At the PBEsol level, a substitutional zirconium impurity at the tantalum site (Zr_Ta) in TaCrGaC (tantalum chromium gallium carbide) (space group P6̄m2) (1 in 8) shows a substitution energy of -0.2 eV.
In the lab, Co0.5Pd0.5 (alloy, Fm-3m) shows an ordered moment of 1.97 μB (for Co, magnetic diffuse neutron scattering). At the r²SCAN level, CoPd intermetallic (space group P2₁/m) shows an electronic DOS in a window of about ±0.4 eV centered on the Fermi energy of 0.845 states/eV per atom, a spin polarisation in the vicinity of the Fermi level of -72.30 % and a largest single-site spin moment (m_max) of 2.122 Bohr magnetons.
According to PBEsol, W₃Te₄ (tungsten telluride) (space group R3̄) has a lowest zone-center optical phonon frequency (negative if imaginary) of 60.41 cm^-1.
At the PBEsol level, Hf substituting for Ta in Ta2Nb3Ru5 (space group P2/m) (1 in 6) shows an electronic DOS in a window of about ±0.4 eV centered on the Fermi energy of 0.624 states/eV per atom.
At the BEEF-vdW level, a (0 0 1)-oriented surface of Rh₄InSe₈ (rhodium indium selenide) (space group F4̄3m) (5.3 Å film) shows a WF of 5.2 eV.
At the r²SCAN+D3(BJ)-ATM level, a substitutional tantalum impurity at the strontium site (Ta_Sr) in SrCaGe (strontium calcium germanide) (space group P31m) (1 in 9) shows a substitution energy of 3.8 eV.
According to PBEsol, a (1 1 1)-oriented surface of La₆CSb₂ (space group Fm3̄m) (17.3 Å film) has an E_surf of 0.7 J m-2.
At the r²SCAN level, a substitutional aluminum impurity at the tin site (Al_Sn) in Hf₅SnSb₂ (hafnium tin antimonide) (space group C2/c) (1 in 4) shows an electronic DOS in a window of about ±0.4 eV centered on the Fermi energy of 0.623 states/eV per atom.